DFT results

formula  space group  method  result  experiment
Rb3MoHO4  I4/mcm  r²SCAN  enthalpy of formation -1.83 eV/atom  -
LaIr (010)  #63  GGA-PBE  E_surf 0.71 J/m^2  -
Na₂GeTeO₆  #146  r²SCAN  volume 12.0 Å³/atom  Na2GeTeO6 (P-31c): volume 11.96 Å³/atom (diffraction)
CdAl2Te4  P3m1  vdW-DF3-opt2  volume 31.6 Å³/atom  -